First-principles data

gamma-TiCu in P4/nmm / PBEsol / density of states within about 0.2 eV of the Fermi level: 0.602 states/eV per atom / mean Fermi velocity: 3.928 10⁵ m/s / melting point: 1219 K; vs measured: melting point = 1257 K (thermal analysis)
hexagonal Cr3Fe3Sn2 in P-6m2, No. 187, under uniaxial strain of -1% in the [0001] direction / PET-OMat-S (machine-learned potential) / volume: 14.0 Å³/atom
3R-MoSSe, under uniaxial strain of +1% in the [11-20] direction / PBE+D3(BJ) (remark: doubtful) / mean electron effective mass: 0.61 m_e
GaInPSb in Pmm2, -2% biaxial strain in the (001) plane / PBE / calculated band gap: 0.00 eV
monoclinic AlBP2 in C2/m, No. 12 / PBE / density of states within about 0.2 eV of the Fermi level: 0.258 states/eV per atom
GaB3P4 in P-43m / GFN1-xTB (tight binding) / Vickers hardness (empirical estimate): 11.82 GPa / longitudinal speed of sound in a polycrystal: 8.429 km/s / transverse speed of sound in a polycrystal: 4.939 km/s / elastic Debye temperature: 666.7 K
monoclinic GeN4Si2 in P2_1/m, No. 11, (001) in-plane biaxial strain of -3%, no out-of-plane cell relaxation / PBEsol (remark: doubtful) / energy relative to the unstrained cell: 36.70 meV/atom
anti-K2NiF4-type OSb2Sr4 / r²SCAN / mean electron effective mass: 0.24 m_e
orthorhombic Ge2O8SiSn in Cmm2, No. 35 / MACE-MPA-0+D3(BJ) (machine-learned potential) / shear modulus (Hill average): 133.0 GPa / Young's modulus (Hill average): 333.5 GPa
WO3 in Pm-3m / GW (G0W0@PBEsol) / calculated band gap: 1.07 eV; vs measured: WO3 (P21/c): band gap = 2.8 eV (n-type)
triclinic GeO8Si2Sn in P1, No. 1, under uniaxial strain of +0.8% in the [001] direction / PET-OMat-S (machine-learned potential) / energy relative to the unstrained cell: 0.318 meV/atom / uniaxial stress, positive in tension: 0.739 GPa
TiTaMo in Imma / EAM (force field) / volume: 17.7 Å³/atom
hexagonal BiMn in P6_3/mmc, No. 194, (0001) in-plane biaxial strain of +2.4%, no out-of-plane cell relaxation / PBEsol (remark: doubtful) / energy relative to the unstrained cell: 11.38 meV/atom
monoclinic C3Mo2Nb2Ta2 in C2/m, No. 12, (001) biaxial strain, ε = -3% / PBEsol / longest distance from Mo to its first shell of neighbours: 2.154 Å / strain normal to the (001) plane: 1.849 %
Cd2Zn3S3Se2 in R3m / Stillinger-Weber (force field) / bulk modulus: 74 GPa
tetragonal Ag3Co3Fe2 in P4mm, No. 99 / EAM (force field) (remark: without LO-TO splitting) / highest zone-center phonon frequency: 264 cm-1
CdZnSn4O10 in Amm2 / PBEsol / volume: 13.7 Å³/atom
VW2N3 in R32, R32 order with 67% unlike pairs / LDA / calculated band gap: 0.00 eV
Nb3TiO8 in P2/m, +0.75% uniaxial strain along [001] / LDA / density of states within about 0.4 eV of the Fermi level: 0.459 states/eV per atom
tetragonal HfO9Sr3Ti2 in P4/mmm, No. 123 / SevenNet-0 (machine-learned potential) / lowest optical phonon at the zone centre (negative if imaginary): -195.5 cm⁻¹
Al3In in I4/mmm / r²SCAN / volume: 18.5 Å³/atom
trigonal AlGa2N3 in P3m1, No. 156, at 16 GPa / CHGNet 0.3.0+D3(BJ) (machine-learned potential) / volume: 10.3 Å³/atom
gamma-CoV2O6 in P-1 / PBE+U / volume: 11.6 Å³/atom; vs measured: volume = 11.04 Å³/atom (diffraction)
HfTi5C3N3 in Pm, +3% shear strain between [001] and [010] / PBE / calculated band gap: 0.00 eV